Computed values

- CoCuIn3 (#156), +3% biaxial strain in the (11-20) plane: DFT-HSE06 calculated band gap 0.0 eV
- WZrMo2S8 (#187): HSEsol+SOC calculated band gap 0.0 eV
- GaAl2As2Sb (#119), at 1.5 GPa: DFT-PBEsol calculated band gap 1.0 eV
- InGaAl2N4 (#121), -2.4% biaxial strain in the (001) plane: GW (G0W0@r2SCAN) calculated band gap 3.4 eV
- Mo3S3Se2Te (#156): HSE06+D3(BJ) calculated band gap 0.0 eV
- NaLi2AgI4 (I-42m), -1.5% uniaxial strain along [110]: TPSSh calculated band gap 4.1 eV
- TiSn3S6Se2 (#12), on the lattice of HfSn3S6Se2: DFT-PBEsol (remark: doubtful: the gap is so narrow that the bands may be crossed or inverted) calculated band gap 0.1 eV
- full-Heusler MnCo2Al, -1.2% biaxial strain in the (111) plane: PBEsol+DMFT calculated band gap 0.0 eV
- Zn5CdO6 (#155): QSGW calculated band gap 3.3 eV
- PtSSe (#12): DFT (LDA) calculated band gap 0.6 eV
- CsRbMg3SiAs4 (#3), +3% shear strain between [010] and [100]: DD-RSH-CAM calculated band gap 2.1 eV
- GaAl3N4 (#156), at 20 GPa: HSEsol calculated band gap 5.3 eV; vs observed: GaAl3N4 (alloy, P63mc): band gap 5.2 eV (film, doped, 295 K, photoluminescence)
- La3Au3Bi2SbH3 (#146): HSEsol calculated band gap 0.5 eV
- CdZn4S2Te3 (#160), -1.6% biaxial strain in the (10-10) plane: DFT-HSE06 calculated band gap 1.3 eV
- GaBP2 (#115), +0.5% uniaxial strain along [001]: DFT-HSE06 calculated band gap 1.2 eV
- LiCa2PSe (#123), -4.5% biaxial strain in the (001) plane, other dimensions held: DFT-HSE06 calculated band gap 2.1 eV